formula; symmetry; case; lab value; functional; remark; result
HfZr4S10; R-3m; -; -; MACE-MPA-0 (machine-learned potential); -; atomic volume 18.5 A^3/atom
MoO2Br2; Cc; +1.5% shear deformation between [001] and [010]; -; LDA; -; electron effective mass 0.59 m_0
Al2AsSb; P3m1; -; -; PBEsol; -; "elastic stiffness constant C33 126.3 GPa; elastic stiffness constant C44 25.75 GPa; Poisson's ratio (Voigt–Reuss–Hill average) 0.276; calculated Vickers hardness (empirical relation) 4.813 GPa; polycrystalline longitudinal sound velocity 5.079 km s⁻¹; transverse sound velocity v_t of the polycrystalline aggregate 2.823 km s⁻¹"
TiWN2; R-3m; -; -; PBEsol; -; atomic volume 9.6 A^3/atom
NbMo; Cmmm; -; Nb0.5Mo0.5 (alloy, bcc, Im-3m): Debye temperature = 380 K (calorimetric); MACE-MPA-0 (machine-learned potential); -; elastic Debye temperature θ_D 373.3 K
AgCl; P63mc; -; AgCl (Fm-3m): highest zone-centre phonon = 105 cm⁻¹ (290 K, far-infrared reflection); PET-OMat-S (machine-learned potential); without LO-TO splitting; maximum zone-center phonon frequency (no LO-TO splitting) 190 cm-1
B2NP; R3m; biaxially strained by -0.8% in the (0001) plane; -; GFN1-xTB (tight binding); -; computed band gap E_g 1.44 eV
Hf2Si3C5; P3m1; -; -; PET-OMAD-S+D3(BJ) (machine-learned potential); -; E_f -0.10 eV atom⁻¹
FeCoTe2; Imm2; -; -; PBE; doubtful: it includes the strain energy of another functional's geometry; E_f 0.04 eV atom⁻¹
GaAlP2; R3m; biaxially strained by +1.2% in the (0001) plane; -; PBEsol; -; atomic volume 20.7 A^3/atom
CSi3; P3m1; +2.4% biaxial strain in the (0001) plane; -; r2SCAN; doubtful; ΔE vs. the undeformed cell 13.37 meV/atom
La3Mn3Sn4; Fdd2; -; -; PBE; -; E_f -0.27 eV atom⁻¹
BiSbSe3; -; freestanding sheet, under an in-plane biaxial strain of +2%; -; PET-MAD-S 1.6 (machine-learned potential); -; "ΔE vs. the undeformed cell 5.297 meV/atom; average in-plane stress (tensile positive) 1.409 N/m"
AlAs; -; -; static permittivity = 10.06 (zincblende); PBE; -; static relative permittivity 11.6
GaInB2N4; Cm; -; -; GW (G0W0 from PBE); -; computed direct band gap 3.073 eV
ZnInAlO4; Imma; +2.25% shear deformation between [100] and [001]; -; PBE; -; electron effective mass 0.24 m_0
CdZnW2O8; P2; -3% uniaxial strain along [010]; -; HSE06@PBE; -; computed direct band gap 4.776 eV
NbMoRu6; P-6m2; -; -; PW91; -; mean density of states in a window of roughly ±0.2 eV centred on E_F 1.242 states/eV per atom
GaAl2Sb3; P3m1; -; -; PBE+SOC; -; atomic volume 30.1 A^3/atom
InSc2BN4; P3m1; -; -; PBE; -; softest optical mode frequency at q = 0 (negative if unstable) -306.6 cm-1
InB5N3P3; Amm2; -; -; r2SCAN; -; mean density of states in a window of roughly ±0.4 eV centred on E_F 0.277 states/eV per atom
Cu2BiGaO4; P-3m1; -; -; PBEsol; -; "hole conductivity effective mass (directional harmonic mean) 1.821 m_0; Voigt–Reuss–Hill shear modulus 25.93 GPa; VRH Young's modulus 72.36 GPa; elastic stiffness constant C11 118.5 GPa; elastic stiffness constant C12 75.41 GPa"
VCuCl2F; C2/m; at 1.5 GPa; -; r2SCAN; -; largest on-site spin moment 2.596 μ_B
KInBr2; P-3m1; -; -; PBE; -; electron effective mass 0.41 m_0
BaSrTi2O6; Pm; +0.8% biaxial strain in the (100) plane; -; PBE; -; hole conductivity effective mass (directional harmonic mean) 1.203 m_0
Be8NiZn4; I4/mmm; -; -; PBE; -; largest on-site spin moment 0.000 μ_B
ScCuCo2S4; P4/mmm; -; -; SevenNet-0 (machine-learned potential); "doubtful: it relaxed to a cell whose proportions differ from the given one's by over 8%; without LO-TO splitting"; maximum zone-center phonon frequency (no LO-TO splitting) 394 cm-1
BeNi; Pm-3m; biaxially strained by +0.8% in the (001) plane; -; PET-MAD-S 1.6 (machine-learned potential); -; softest optical mode frequency at q = 0 (negative if unstable) 486.0 cm-1
Zr5TaC4; P3m1; at 4.5 GPa; -; r2SCAN; -; atomic volume 15.0 A^3/atom
B2 NiAl; Pm-3m; -; density = 5.86 g/cm³, a = 2.887 Å (B2 (CsCl type), stoichiometric); PBE; -; "volumetric mass density 5.874 g/cc; average distance from each atom to its closest neighbor 2.506 Å; lattice parameter a 2.893 Å; average Ni-site bond length (12 nearest neighbors) 2.635 Å"
SnZrO3; R3m; -; -; SevenNet-l3i5 (machine-learned potential); -; bulk modulus 109 GPa
orthorhombic perovskite BaTiO3; -; biaxially strained by +1% in the (001) plane; unstrained BaTiO3 (tetragonal, P4mm): smallest direct gap = 3.13 eV (single crystal, 298 K, from k^2 extrapolation, optical absorption edge); r2SCAN; -; computed direct band gap 3.289 eV